Formula	Symmetry	System	Method	Remark	Result	experiment
VW3Se6Te2	P-6m2	-	r2SCAN	doubtful: the average over energy may be far from the value at the Fermi level itself, and can even change the other way	density of states within about 0.4 eV of the Fermi energy 0.123 states/eV per atom	-
CrTaTi2	P4/mmm	-	PBEsol	-	density of states within about 0.2 eV of the Fermi energy 1.423 states/eV per atom; average band velocity magnitude at EF 3.263 10⁵ m/s	-
SrCa3Mg4	P4/mmm	-	HSE06	-	lowest Γ-point phonon frequency excluding acoustic modes (imaginary reported as negative) 43.72 1/cm	-
MoRu5Si4	P4/mmm	-	HSE06	-	average volume per atom 12.6 Å3/atom	-
FeCoPtAu5	Pmm2	-	HISS	-	net spin moment 0.78 μ_B/atom	-
rhombohedral perovskite CuLaO3	-	-	PBEsol	-	ΔHf -2.13 eV/atom	-
MoSeTe	C2/m	-	rVV10	-	Debye temperature from elastic constants 185.6 K	-
GeMg4Sb8Sn3	P1	-	r2SCAN	-	mass density 4.582 g cm⁻³; average nearest-neighbor distance ⟨dNN⟩ 2.764 Å; lattice parameter a 7.507 Å; b lattice parameter 7.876 Å; unit-cell edge length c 9.193 Å; mean Sb-site bond distance (CN = 4) 2.807 Å	-
AsB2Sb	R3m	-	r2SCAN	-	elastic stiffness c33 294.9 GPa; elastic stiffness c44 97.90 GPa; Poisson's ratio from the Hill-averaged bulk and shear moduli 0.153; hardness (Vickers, empirical estimate) 16.14 GPa; longitudinal wave speed cL in a polycrystal 6.766 km s⁻¹; transverse sound velocity vt of the polycrystalline aggregate 4.331 km s⁻¹	-
FePt3	R-3m	lattice fixed to that of MoPt3	PBEsol	-	density of states within about 0.2 eV of the Fermi energy 1.016 states/eV per atom; average band velocity magnitude at EF 4.273 10⁵ m/s; degree of spin polarisation around EF -3.05 %; GH 70.71 GPa; modulus of elasticity (Hill average) 189.5 GPa; elastic stiffness c11 348.3 GPa	-
F2SnSr3	Cmcm	at 1 GPa	evGW0@r²SCAN	-	theoretical E_gap 1.83 eV	-
InMnPd2	Fm-3m	under biaxial strain of +2% in the (001) plane	r2SCAN	-	net spin moment 1.11 μ_B/atom	-
Zr4AlCdC2	P-6m2	-	PET-MAD-S 1.6 (machine-learned potential)	without LO-TO splitting	ω_max(Γ) 558 1/cm	-
C6H4BBrO2	C2/c	-	HSE06+D3	-	minimum first-shell coordination distance d_min of H 1.081 Å; d_max from H to its first coordination shell 1.082 Å	-
Mo3S5Se	R3	-	rev-vdW-DF2	doubtful: this method may have relaxed the cell to another structure than the given one	electron effective mass 0.99 m0	-
Br2O4Pb2SnTe	Amm2	under biaxial strain of +1.2% in the (100) plane	r²SCAN+SOC	-	average volume per atom 20.7 Å3/atom	-
Na2NbO4Tl	I-42m	-	GW (G₀W₀@PBEsol)	-	theoretical minimum direct band gap 4.949 eV	-
D1a Ni4W	-	-	PET-OMAD-S (machine-learned potential)	-	average volume per atom 11.3 Å3/atom	volume 11.67 Å³/atom (diffraction)
Ba2ZrGeO6	P4/mmm	-	revTPSS	-	ΔHf -2.83 eV/atom	-
C3H20N4S10	Fmm2	-	HSE06+D3	-	lattice parameter a 8.131 Å; b lattice parameter 20.11 Å; unit-cell edge length c 12.59 Å; mass density 1.397 g cm⁻³; average nearest-neighbor distance ⟨dNN⟩ 1.274 Å	-
C2O6P2Te2	C2/c	at 6 GPa	r²SCAN+D4+SOC	-	density of states within about 0.4 eV of the Fermi energy 0.136 states/eV per atom	-
B2 IrAl	Pm-3m	+0.75% biaxial strain in the (111) plane	PET-OMat-S (machine-learned potential)	-	E(ε) − E(0) 2.068 meV per atom; mean in-plane stress (negative in compression) 3.189 GPa	-
BaFe4P4Y	P4/mmm	at 3 GPa	MACE-MPA-0 (machine-learned potential)	-	average volume per atom 15.8 Å3/atom	-
Fe3Mn3NiPd	Cmcm	-	PBEsol+DMFT	-	largest long-lived d-shell local moment in the paramagnetic state 3.290 μB; max. instantaneous d moment 3.510 μB	-